BaTiO3 (BTO) (space group I4/m), (001) in-plane biaxial strain of +2%
functional: PBE
atomic volume: 16 Å3/atom
experiment: unstrained BaTiO3 (R3m): volume 12.83 Å³/atom (diffraction)

VPtNi (space group Imm2), (010) in-plane biaxial strain of -1.2%
functional: CHGNet 0.3.0 (machine-learned potential)
atomic volume: 13 Å3/atom

Bi2CuSn (space group C2/m), at p = 0.5 GPa
functional: PET-OMAD-S (machine-learned potential)
atomic volume: 25 Å3/atom

FeNiP (space group Pm)
functional: PBE
atomic volume: 11 Å3/atom